First-principles data

formula & symmetry & theory & remark & result & experiment \\
\hline
gadolinium cuprate (Gd₂CuO₄) & #139 & hybrid DFT (HSE06) & in its own antiferromagnetic order & magnetic moment 0.00 μB per atom & - \\
EuPd₂Si₂ & #139 & revPBE & - & volume 18.3 Å³ per atom & - \\
Li₂In₂SiS₆ & #9 & DFT (PBEsol) & - & lattice constant a 12.050 Å; lattice constant b 6.999 Å; lattice constant c 12.026 Å; cell angle β 110.33 degrees & a = 12.074, b = 7.022, c = 12.08 Å (single crystal, 296 K, single-crystal diffraction, on the paper's own axes) \\
chalcopyrite cadmium germanium arsenide & #122 & PBE+D3 & - & isotropic shear modulus 27.5 GPa; isotropic Young's modulus 71.4 GPa; isotropic Poisson's ratio 0.298; elastic constant C11 85.8 GPa; elastic constant C12 46.1 GPa; elastic constant C13 47.6 GPa & shear modulus = 28 GPa, Young's modulus = 76.2 GPa, Poisson's ratio = 0.32, C11 = 98 GPa (single crystal), C12 = 60.5 GPa (single crystal), C13 = 59.7 GPa (chalcopyrite, single crystal, 290 K, ultrasonic wave velocity) \\
LuCd4O(BO3)3 & Cm & SCAN & - & formation energy -2.24 eV per atom & - \\
diamond cubic Si & Fd-3m & hybrid DFT (HSE06) & - & isotropic shear modulus 68.6 GPa; isotropic Young's modulus 167 GPa; isotropic Poisson's ratio 0.216; elastic constant C11 169 GPa; elastic constant C12 62.4 GPa; elastic constant C13 62.4 GPa & shear modulus = 64.1 GPa, Young's modulus = 160 GPa (300 K, nominal value), Poisson's ratio = 0.23 (substrate, approximate), C11 = 165.6 GPa (298 K), C12 = 64 GPa (single crystal, 300 K), C13 = 67.4 GPa (single crystal, sample axes, axes 1 and 2 not cube axes, laser ultrasonics group velocity) \\
C14 TaMn₂ & - & r²SCAN0 & - & volume 16.4 Å³ per atom & volume = 13.26 Å³/atom (diffraction) \\
double perovskite lanthanum magnesium titanate & - & SCAN & - & volume 12.1 Å³ per atom & volume = 12.10 Å³/atom (diffraction) \\
2H-aluminum nitride & - & HSE06+D3 & - & electronic permittivity 4.11 & electronic permittivity = 4.6 \\
osmium tetroxide (OsO₄) & #15 & optB88-vdW & - & lattice constant a 9.332 Å; lattice constant b 4.439 Å; lattice constant c 8.508 Å; cell angle β 116.58 degrees & - \\
Zr₃Al & #221 & AM05 & - & volume 20.3 Å³ per atom & volume = 21.18 Å³/atom (diffraction) \\
trinickel phosphide (Ni₃P) & #82 & rev-vdW-DF2 & - & formation energy -0.44 eV per atom & formation enthalpy = -50.2 kcal/mol (298 K) \\